Calculated properties

We ran r²SCAN on monoclinic aluminium sulphide (Al$_{2}$S$_{3}$) (Cc) and found that its calculated E$_{gap}$ is 3.43 eV. When Al2S3 (wurtzite) is measured, the band gap is 4.1 eV (298 K).

When trigonal Ba$_{2}$NiO$_{6}$Te (P-3m1) is calculated with r²SCAN+U, the volume per atom is 13.8 Å^3/atom. Experimentally, Ba2NiO6Te (R-3m) has a volume of 13.87 Å³/atom (diffraction).

When monoclinic I$_{2}$SnSr$_{3}$ (C2/m) (temperature: 300) is calculated with Boltzmann equation in PET-MAD, on a structure that the potential relaxed and DFT didn't, the average lattice thermal conductivity at 300 K from the Boltzmann transport equation with a machine-learned potential is 0.32 W m⁻¹ K⁻¹, the MLIP-BTE lattice thermal conductivity κ$_{L}$ in the best-conducting direction at 300 K is 0.38 W m⁻¹ K⁻¹, the lowest directional lattice thermal conductivity at 300 K from the Boltzmann transport equation with a machine-learning interatomic potential is 0.29 W m⁻¹ K⁻¹, the κ$_{L}$ anisotropy (max/min) at 300 K from the phonon BTE with an ML potential is 1.29, the orientation-averaged phonon thermal conductivity at 300 K excluding phonon-isotope scattering (BTE with MLIP force constants) is 0.32 W m⁻¹ K⁻¹ and the average fractional linewidth Γ/ω at T = 300 K from the phonon BTE with an ML potential is 7.60 %.

When tetragonal Ca$_{4}$LiNaO$_{2}$Sb$_{2}$ (P4/mmm) is calculated with HSE06, the calculated E$_{gap}$ is 1.18 eV.

We ran r²SCAN on tetragonal N$_{2}$ScZr (P4/nmm) and found that its formation energy is -2.09 eV atom⁻¹.

We ran r²SCAN on tetragonal HMo$_{3}$V$_{2}$(118) surface (I-4m2) and found that its WF is 3.89 eV.

We ran r²SCAN on the (111) surface of LiIn2GaF6 (Fm-3m) and found that its surface formation energy is 0.15 J/m².

When trigonal Ga$_{2}$HgSe$_{2}$Si$_{6}$ (P-3m1) (carriers: electrons) is calculated with HSE06, the min[E$_{CB2}$(k) − E$_{CB1}$(k)] near the conduction band edge (HSE06, no SOC, up to 5 eV) is 0.06 eV.